{"formula": "NbCo2Cu", "sg": "Fm-3m", "case": "(001)-plane biaxial strain: +1.5%, cell clamped out of plane", "xc": "HSE", "calculated band gap [eV]": 0.00}
{"formula": "Ti2CoSi", "sg": "F-43m", "xc": "PBEsol+DMFT", "largest lasting moment of a d shell in the paramagnet [μB]": 1.241, "largest instantaneous moment of a d shell [μB]": 1.970}
{"formula": "Ra2SO", "sg": "Imm2", "xc": "r2SCAN+D4", "volume [Å³ per atom]": 29.7}
{"formula": "InAl3P3Sb", "sg": "P3m1", "xc": "rVV10", "remark": "without LO-TO splitting", "highest zone-center phonon [cm⁻¹]": 430}
{"formula": "CaLaS2", "sg": "P4/mmm", "xc": "PET-MAD-S 1.6 (machine-learned potential)", "remark": "without LO-TO splitting", "highest zone-center phonon [cm⁻¹]": 267}
{"formula": "KNaAu2Te2", "sg": "Amm2", "xc": "r²SCAN", "mean electronic relative permittivity": 5.418, "long-wavelength refractive index (mean over directions)": 2.328}
{"formula": "La2Se3", "sg": "P-3m1", "xc": "GGA-PBEsol", "calculated smallest direct gap [eV]": 1.677, "observed": "La2Se3 (I-43d): band gap = 2.3 eV"}
{"formula": "MgCdPb2P4", "sg": "I-4", "xc": "HISS", "calculated band gap [eV]": 0.93}
{"formula": "FeAl", "sg": "Imma", "case": "at 2 GPa", "xc": "AM05", "density of states within about 0.2 eV of the Fermi level [states/eV per atom]": 0.845, "mean Fermi velocity [10⁵ m/s]": 2.786, "spin polarisation near the Fermi level [%]": -33.17, "largest spin moment on one atom [μB]": 1.713, "observed": "FeAl (Pm-3m) at ambient pressure: ordered moment = 0 μB (for Fe)"}
{"formula": "rock-salt SrO", "sg": "Fm-3m", "case": "at 8 GPa", "xc": "GGA-PBEsol", "electron effective mass [electron masses]": 0.48, "observed": "SrO (Fm-3m) at ambient pressure: electron mass = 0.77 m_e (polaron, Hall mobility)"}
{"formula": "Co4Al2InGe", "sg": "Pmmm", "xc": "rVV10", "density of states within about 0.4 eV of the Fermi level [states/eV per atom]": 0.529, "spin polarisation near the Fermi level [%]": 19.40, "largest spin moment on one atom [μB]": 0.622}
{"formula": "ScAg4Al", "sg": "F-43m", "case": "using the ScCu4Al cell parameters", "xc": "r²SCAN", "remark": "without LO-TO splitting", "highest zone-center phonon [cm⁻¹]": 501}